Formula  Space group  Case  Theory  Remark  Result  measured
Hf2GeSiO8  I-4  Nb substituting for Hf (site 1 of 2), 1 in 4  HSE06@PBE  -  calculated widest DOS gap near the Fermi level E_F 3.377 eV; calculated energy of the lowest unoccupied state relative to the highest occupied state 2.564 eV; largest single-site spin moment (m_max) 0.739 Bohr magnetons  -
BaO9Sr2Ti3  P-3m1, #164  Sb replacing Ti (site 1 of 2), 1 of 9 replaced  PBE  doubtful: the moment doesn't fit the electron count, so bands are partly filled on this k-mesh  calculated widest DOS gap near the Fermi level E_F 2.096 eV; calculated energy of the lowest unoccupied state relative to the highest occupied state 0.000 eV  -
BaSrTi2O6  Cm  neutral O interstitial, 30-atom cell  HSE06  -  calculated widest DOS gap near the Fermi level E_F 3.382 eV; calculated energy of the lowest unoccupied state relative to the highest occupied state 3.382 eV  Ba0.5Sr0.5TiO3 (alloy, Pm-3m): optical gap 3.05 eV (film, spin-coated at 5500 rpm on Si(100), annealed 850 C, reflectance Tauc plot)
AlCu2InO4  C2/m, #12  Pd replacing Cu, 25% Pd doping  PBE  -  calculated widest DOS gap near the Fermi level E_F 0.240 eV; calculated energy of the lowest unoccupied state relative to the highest occupied state 0.000 eV  -
2H-Se2W  -  neutral W on the Se site, 24-atom simulation cell  HSE06  -  calculated widest DOS gap near the Fermi level E_F 0.647 eV; calculated energy of the lowest unoccupied state relative to the highest occupied state 0.000 eV  undoped Se2W (P63/mmc): band gap 1.22 eV (indirect)
Ge2N4Si  Pm, #6  Al replacing Ge (site 2 of 4), 1 of 8 replaced  HSEsol  -  calculated widest DOS gap near the Fermi level E_F 3.545 eV; calculated energy of the lowest unoccupied state relative to the highest occupied state 0.000 eV  -
CdMgTe2  P3m1, #156  Br replacing Te (next to 1 Cd and 3 Mg), 1 of 18 replaced  PBE+D4  -  calculated widest DOS gap near the Fermi level E_F 1.024 eV; calculated energy of the lowest unoccupied state relative to the highest occupied state 0.000 eV  -
CdNaP  P63mc, #186  -  PW91  -  calculated widest DOS gap near the Fermi level E_F 0.286 eV; calculated energy of the lowest unoccupied state relative to the highest occupied state 0.286 eV  -
SnSiC2  P3m1  neutral Sn vacancy (site 2 of 3), 36-atom cell  HSE06  doubtful: the moment doesn't fit the electron count, so bands are partly filled on this k-mesh  calculated widest DOS gap near the Fermi level E_F 0.614 eV; calculated energy of the lowest unoccupied state relative to the highest occupied state 0.000 eV; net spin magnetic moment per cell 1.127 Bohr magnetons; largest single-site spin moment (m_max) 0.392 Bohr magnetons  -
CuPt-ordered AlAs2Ga  -  Cd replacing Al, 1 of 7 replaced  AM05  -  calculated widest DOS gap near the Fermi level E_F 0.484 eV; calculated energy of the lowest unoccupied state relative to the highest occupied state 0.000 eV  -
Sb4Se3Te3  P-1  -  r2SCAN+D3(BJ)  -  calculated widest DOS gap near the Fermi level E_F 0.343 eV; calculated energy of the lowest unoccupied state relative to the highest occupied state 0.343 eV  Sb2Se1.5Te1.5 (alloy): optical gap 0.09 eV (optical properties)
wurtzite LiF  P63mc  S substituting for F, 1 in 18  LDA  -  calculated widest DOS gap near the Fermi level E_F 4.714 eV; calculated energy of the lowest unoccupied state relative to the highest occupied state 0.000 eV  undoped LiF (Fm-3m): band gap 13.7 eV (single crystal, direct)
AlAs2In  R3m, #160  -  LAK  -  calculated widest DOS gap near the Fermi level E_F 1.417 eV; calculated energy of the lowest unoccupied state relative to the highest occupied state 1.417 eV  -
Pb2S2SnTe  P3m1, #156  neutral S interstitial, 24-atom simulation cell  HSE06  -  calculated widest DOS gap near the Fermi level E_F 0.584 eV; calculated energy of the lowest unoccupied state relative to the highest occupied state 0.584 eV  -
GaY2N3  P3m1  neutral Y vacancy (site 2 of 2), 24-atom cell  HSE06@PBE  doubtful  calculated widest DOS gap near the Fermi level E_F 0.782 eV  -
AlN2Sc  P4/mmm, #123  neutral missing Sc atom, 32-atom simulation cell  LAK  doubtful: the moment doesn't fit the electron count, so bands are partly filled on this k-mesh  calculated widest DOS gap near the Fermi level E_F 2.048 eV; calculated energy of the lowest unoccupied state relative to the highest occupied state 0.000 eV  -
Ge3Si  Cm, #8  -  HSEsol  -  calculated widest DOS gap near the Fermi level E_F 0.828 eV; calculated energy of the lowest unoccupied state relative to the highest occupied state 0.828 eV  -
Al3GaMg2O8  P1, #1  neutral Ga on the Al site (site 2 of 3), 28-atom simulation cell  PBEsol+D3  -  calculated widest DOS gap near the Fermi level E_F 3.281 eV; calculated energy of the lowest unoccupied state relative to the highest occupied state 3.281 eV  -
AsIn4P3  P-43m, #215  neutral In on the As site, 32-atom simulation cell  HSE06  doubtful: the run may have ended in a false, metastable or unconverged electronic or spin state  calculated widest DOS gap near the Fermi level E_F 0.459 eV; net spin magnetic moment per cell 0.231 Bohr magnetons; largest single-site spin moment (m_max) 0.035 Bohr magnetons  -
MoSe4W  P-3m1, #164  neutral H interstitial defect, 36-atom simulation cell  GFN1-xTB (tight binding)  doubtful: it relaxed to a cell whose proportions differ from the given one's by over 8%  calculated widest DOS gap near the Fermi level E_F 0.818 eV; calculated energy of the lowest unoccupied state relative to the highest occupied state 0.000 eV  Mo0.5W0.5Se2 (monolayer, P63/mmc): optical gap 1.57 eV (monolayer, 300 K, photoluminescence)
Cd2MgO4Zn  Pm, #6  neutral missing Cd atom (site 2 of 2), 32-atom simulation cell  vdW-DF-C09  -  calculated widest DOS gap near the Fermi level E_F 0.786 eV; calculated energy of the lowest unoccupied state relative to the highest occupied state 0.000 eV  -
O5Ta2  Cmmm, #65  neutral missing O atom (site 2 of 3), 28-atom simulation cell  vdW-DF-C09  -  calculated widest DOS gap near the Fermi level E_F 1.438 eV; calculated energy of the lowest unoccupied state relative to the highest occupied state 0.602 eV  O5Ta2 (phase not stated): band gap 4.0 eV (n-type)
GeO8Si3  P-4, #81  neutral missing Si atom (site 1 of 2), 24-atom simulation cell  HSE06@PBE  -  calculated widest DOS gap near the Fermi level E_F 2.670 eV; calculated energy of the lowest unoccupied state relative to the highest occupied state 2.327 eV; net spin magnetic moment per cell 4 Bohr magnetons; largest single-site spin moment (m_max) 0.566 Bohr magnetons  -
Al2CS  P3m1, #156  -  HSE06@PBE  -  calculated widest DOS gap near the Fermi level E_F 2.672 eV; calculated energy of the lowest unoccupied state relative to the highest occupied state 2.672 eV  -
Lu2O7Si2  C2/m, #12  neutral O interstitial, 33-atom simulation cell  HSE06@PBE  -  calculated widest DOS gap near the Fermi level E_F 6.504 eV; calculated energy of the lowest unoccupied state relative to the highest occupied state 6.504 eV  undoped Lu2O7Si2 (C2/m): optical gap 7.15 eV (10 K, exciton peak in synchrotron VUV luminescence excitation)
AgS2Sc  R3m, #160  -  PBE  -  calculated widest DOS gap near the Fermi level E_F 1.232 eV; calculated energy of the lowest unoccupied state relative to the highest occupied state 1.232 eV  -
TiSnS4  I-4  neutral Ti-on-Sn antisite, 30-atom cell  HSE06  -  calculated widest DOS gap near the Fermi level E_F 2.128 eV; calculated energy of the lowest unoccupied state relative to the highest occupied state 2.128 eV  -
HfZrSnSe6  P3m1  neutral Se vacancy (site 5 of 6), 36-atom cell  r2SCAN+D3(BJ)  doubtful: the moment doesn't fit the electron count, so bands are partly filled on this k-mesh  calculated widest DOS gap near the Fermi level E_F 0.256 eV; calculated energy of the lowest unoccupied state relative to the highest occupied state 0.000 eV  -
BaMgO6SrTe  F-43m, #216  -  HSE06@PBE  -  calculated widest DOS gap near the Fermi level E_F 4.033 eV; calculated energy of the lowest unoccupied state relative to the highest occupied state 4.033 eV  -
AsBiLi2O6  R3, #146  -  HSE06@PBE  doubtful  calculated widest DOS gap near the Fermi level E_F 2.981 eV  -
BaSrCa2N2Cl2  R3m  -  HSE06  -  calculated widest DOS gap near the Fermi level E_F 2.558 eV; calculated energy of the lowest unoccupied state relative to the highest occupied state 2.558 eV  -
AlAs2GaIn2P2  Fmm2, #42  Fe replacing Al, 1 of 4 replaced  r2SCAN  -  calculated widest DOS gap near the Fermi level E_F 0.311 eV; calculated energy of the lowest unoccupied state relative to the highest occupied state 0.311 eV  -